crystal & symmetry & case & experimental value & theory & remark & result \\
\hline
BaSrTi$_2$O$_6$ & P4/mmm & +1.5% uniaxial strain along [001], other dimensions held & Ba0.5Sr0.5TiO3 (alloy, Pm-3m): optical gap = 3.96 eV (film) & revPBE & - & calculated band gap 1.7 eV \\
InS & - & sheet & - & PET-MAD-S 1.6 (machine-learned potential) & without LO-TO splitting & top optical phonon 295 cm⁻¹ \\
AlBN$_2$ & P3m1 & -3.6% biaxial strain in the (0001) plane, other dimensions held & - & HSE06 & - & calculated band gap 5.1 eV \\
Cu$_2$PdSn & F$\bar{4}$3m & - & - & PBE & - & volume 15 Å³ per atom \\
ScCu$_2$GaO$_4$ & C2/m & - & - & PBEsol & - & mean distance from the Ga site to its 6 nearest neighbours 2.014 Å \\
ordered Mg$_{0.5}$Zn$_{0.5}$Se & R3m & at 4.5 GPa & - & CHGNet 0.3.0 (machine-learned potential) & - & volume 23 Å³ per atom \\
ordered PtGe$_{0.5}$Si$_{0.5}$ & Pmn2$_1$ & +1.5% biaxial strain in the (010) plane & - & PBE & - & density of states within about 0.2 eV of the Fermi level 0.261 states/eV per atom; energy relative to the unstrained cell 4.065 meV/atom; mean in-plane stress, positive in tension 2.904 GPa \\
ordered Ge$_{0.25}$Si$_{0.75}$ & P$\bar{4}$m2 & - & Ge0.25Si0.75 (diamond-type random alloy, Fd-3m): highest zone-centre phonon = 502 cm⁻¹ (film, 300 K, Raman scattering) & GFN1-xTB (tight binding) & without LO-TO splitting & top optical phonon 436 cm⁻¹ \\
eta2-AlCu & C2/m & - & volume = 14.03 Å³/atom (diffraction) & PET-OMAD-S (machine-learned potential) & - & volume 14 Å³ per atom \\
ZrSn$_3$S$_8$ & - & sheet, -2.4% biaxial strain in its plane & - & LDA & - & ionization potential 6.6 eV \\
ordered Mg$_{0.25}$Zn$_{0.75}$O & P3m1 & +4.5% uniaxial strain along [0001] & Mg0.25Zn0.75O (alloy, P63mc): band gap = 3.83 eV (film, optical absorption) & LDA & - & calculated smallest direct gap 0.989 eV \\
LaIr$_3$GeSi & P$\bar{6}$m2 & - & - & r²SCAN & - & density of states within about 0.4 eV of the Fermi level 0.273 states/eV per atom \\
NbWS$_3$Se & P3m1 & +1.5% biaxial strain in the (0001) plane & - & GFN1-xTB (tight binding) & doubtful: it relaxed to a cell whose proportions differ from the given one's by over 8% & density of states within about 0.2 eV of the Fermi level 0.794 states/eV per atom; energy relative to the unstrained cell 4.431 meV/atom; mean in-plane stress, positive in tension 2.602 GPa \\
CdZnSc$_4$O$_8$ & F$\bar{4}$3m & - & - & PBEsol & - & lowest optical phonon at the zone centre (negative if imaginary) 115.9 cm⁻¹; mean electronic relative permittivity 4.579; long-wavelength refractive index (mean over directions) 2.140; birefringence (extraordinary less ordinary index) 0.000 \\
antifluorite Mg$_2$Pb & - & - & shear modulus = 28.4 GPa (Voigt average from measured stiffnesses), Young's modulus = 68.2 GPa, C11 = 71.7 GPa, C12 = 22.1 GPa, C44 = 30.9 GPa, Poisson's ratio = 0.21 & AM05 & - & shear modulus (Hill average) 19.96 GPa; Young's modulus (Hill average) 50.63 GPa; elastic constant C11 59.46 GPa; elastic constant C12 24.95 GPa; elastic constant C44 21.99 GPa; Poisson's ratio (Hill average) 0.269 \\
Li$_2$TaVO$_6$ & R$\bar{3}$ & - & - & PBE+U & - & calculated smallest direct gap 1.880 eV \\
B$_4$AsPN$_2$ & P$\bar{4}$2m & - & - & PET-OMAD-S (machine-learned potential) & - & lowest optical phonon at the zone centre (negative if imaginary) 273.6 cm⁻¹ \\
Sn$_2$FeTaO$_6$ & P4/mmm & - & - & PET-OMat-S (machine-learned potential) & - & volume 13 Å³ per atom \\
CrVO$_4$ & Cmmm & - & - & PBE & doubtful: it includes the strain energy of another functional's geometry & energy of formation -2.1 eV per atom \\
PbSi$_2$C$_2$Sn & P3m1 & +1.5% biaxial strain in the (0001) plane & - & rev-vdW-DF2 & - & density of states within about 0.2 eV of the Fermi level 0.302 states/eV per atom; energy relative to the unstrained cell 7.679 meV/atom; mean in-plane stress, positive in tension 4.715 GPa \\
Hf$_6$TaC$_7$ & R$\bar{3}$m & - & - & SevenNet-0 (machine-learned potential) & - & shear modulus (Hill average) 145.8 GPa; Young's modulus (Hill average) 368.7 GPa; elastic constant C11 443.5 GPa; elastic constant C12 152.8 GPa; elastic constant C13 186.3 GPa; elastic constant C33 412.6 GPa \\
α-Si3N4 & P31c & - & optical gap = 5.6 eV (powder, diffuse reflectance edge) & PBE0@PBE & - & calculated smallest direct gap 6.937 eV \\
ordered Sn$_{0.4}$Si$_{0.6}$ & Cm & -2% biaxial strain in the (001) plane & - & GFN1-xTB (tight binding) & - & energy relative to the unstrained cell 6.798 meV/atom; mean in-plane stress, positive in tension -1.997 GPa \\
ordered GaSb$_{0.25}$As$_{0.75}$ & P$\bar{4}$3m & on the lattice of In4SbAs3 & - & BLYP & doubtful; without LO-TO splitting & top optical phonon 168 cm⁻¹ \\
TiNbN2 & Imma & - & - & PBE & - & bulk modulus 293 GPa \\
Li$_2$TaNbO$_6$ & C2 & - & - & SevenNet-l3i5 (machine-learned potential) & - & energy of formation -2.6 eV per atom \\
B1 InN & - & - & InN (P63mc): band gap = 0.7 eV (approximate) & LDA & - & calculated smallest direct gap 1.243 eV \\
rock-salt PbSe & Fm-3m & -0.5% biaxial strain in the (111) plane & - & LDA & - & energy relative to the unstrained cell 0.380 meV/atom; mean in-plane stress, positive in tension -0.395 GPa \\
LuGa$_2$AlO$_6$ & Cm & - & - & PBE & - & volume 12 Å³ per atom \\
WReS$_4$ & - & sheet, +1% biaxial strain in its plane & - & MS2 & - & density of states within about 0.2 eV of the Fermi level 0.491 states/eV per atom \\
ordered Cd$_{0.5}$Zn$_{0.5}$F$_2$ & - & sheet, +3.6% uniaxial strain along a shortest lattice vector, other dimensions held & - & HSE06@PBE & - & calculated band gap 6.2 eV \\
RhTe2 & Pnnm & -0.5% uniaxial strain along [010] & unstrained RhTe2 (pyrite, Pa-3): density = 8.84 g/cm³ (polycrystal) & PBEsol & - & lattice constant a 5.410 Å; lattice constant b 6.369 Å; lattice constant c 4.074 Å; density 8.472 g/cm³; mean distance to the nearest neighbour 2.635 Å; shortest distance from Te to its first shell of neighbours 2.635 Å \\